First-principles data

Crystal	Space group	Case	expt.	Method	V/N [Å³/atom]
Ba₂LaAgF₈	I4/mmm, no. 139	-	-	DFT (PBEsol)	17.6
LuWO₄	P2/c, no. 13	+0.8% biaxial strain in the (010) plane	-	r²SCAN+D3(BJ)	11.7
YNiAs	P6₃/mmc, no. 194	-	-	HSE06 hybrid DFT	17.9
MgRuO₄F	C2/m, no. 12	-	-	r2SCAN meta-GGA	15.0
CaPtSiGe₂	I4mm, no. 107	+1.2% biaxial strain in the (110) plane	-	HSE06 hybrid DFT	19.2
ordered AlAs₀.₄Sb₀.₆	R-3m, no. 166	-2% biaxial strain in the (11-20) plane	-	HSE06 hybrid DFT	20.7
HfNbCS	P-6m2, no. 187	-	-	DFT (PBEsol)	13.9
Cu₂CdSiSeTe₃	Cm, no. 8	-2% uniaxial strain along [100]	-	r2SCAN meta-GGA	26.3
fcc Au	-	-	volume 16.88 Å³/atom (293 K, diffraction)	PET-OMat-S (machine-learned potential)	17.9
SbF3	Ama2	-	volume 16.76 Å³/atom (diffraction)	r²SCAN+D3(BJ)	15.9
NaCl-type ZnSe	-	-	ZnSe (F-43m): volume 22.76 Å³/atom (diffraction)	r²SCAN+D3(BJ)	18.4
ordered Cd₀.₄Hg₀.₄Zn₀.₂Se	R3m, no. 160	-	-	PET-MAD-S 1.6 (machine-learned potential)	28.0
gamma-FeSi₂	-	-	FeSi2 (P4/mmm): volume 12.88 Å³/atom (diffraction)	DFT-LDA	12.5
Cu₃BiS₄	I-42m, no. 121	-	-	r2SCAN meta-GGA	20.2
3R-MoS2	R3m	+3% uniaxial strain along [11-20]	unstrained MoS2 (R3m): volume 17.68 Å³/atom (diffraction)	r²SCAN+D3(BJ)	18.1
WRuIrRh	F222, no. 22	-	-	HSE06 hybrid DFT	14.0
Li2Ag2TiSe4	C222	-	-	r²SCAN+rVV10	25.8
rocksalt CaO	-	-	volume 13.94 Å³/atom (298 K, diffraction)	DFT-LDA	13.1
Mg₃AuN	Pm-3m, no. 221	-	-	DFT (PBEsol)	15.1
Na₃TlI₄	Cmmm, no. 65	-	-	r2SCAN meta-GGA	36.6
Sr₂ScNbO₆	Fm-3m, no. 225	-	-	DFT (PBEsol)	13.1
ordered Mg₀.₅Zn₀.₅Te	P-4m2, no. 115	+1.2% uniaxial strain along [001]	-	r2SCAN meta-GGA	31.2
SrAuBi	P-6m2, no. 187	-	SrAuBi (P63/mmc): volume 28.80 Å³/atom (diffraction)	HSE06 hybrid DFT	30.8
Cr₂Co	Fd-3m, no. 227	-1% biaxial strain in the (111) plane	-	DFT-LDA	10.7